DFT (PBE) predicts that Sc4AlN5 (R-3m) (remark: doubtful: it includes the strain energy of another functional's geometry) has a ΔH_f of -1.76 eV/atom.
PBE+U predicts that K2Na2Mn3O6 (P-1) has a ΔH_f of -1.79 eV/atom.
WC predicts that Nb2LiNaO6 (R3) has a ΔH_f of -2.63 eV/atom.
DFT (PBEsol) gives CuPt-ordered Ga2AsSb (R3m) a ΔH_f of -0.19 eV/atom.
PET-OMat-S (machine-learned potential) gives PdSn4 (Ccce) a ΔH_f of -0.24 eV/atom. Experiment gives it a formation enthalpy of -135 kJ/mol, or -0.2798 eV/atom.
WC gives Ga2SrAs2 (P2_1/c) (remark: doubtful: it includes the strain energy of another functional's geometry) a ΔH_f of -0.66 eV/atom.
SevenNet-l3i5 (machine-learned potential) gives SnGe2SiO8 (Pmmm) a ΔH_f of -1.74 eV/atom.
PET-MAD-S 1.6 (machine-learned potential) predicts that W2S3Se (Cm) (remark: doubtful: it includes the strain energy of another functional's geometry) has a ΔH_f of -0.85 eV/atom.
DFT (PBEsol) predicts that Tl2ClI (R-3m) has a ΔH_f of -0.89 eV/atom.
PET-OMAD-S (machine-learned potential) predicts that InAl7P5As3 (Cm) has a ΔH_f of -0.47 eV/atom.
r2SCAN+rVV10+SOC gives SnWS4 (P3m1) (remark: doubtful: it includes the strain energy of another functional's geometry) a ΔH_f of -0.51 eV/atom.
DFT-LDA gives Cd2As2O5 (P-3m1) (remark: doubtful: it includes the strain energy of another functional's geometry) a ΔH_f of -1.11 eV/atom.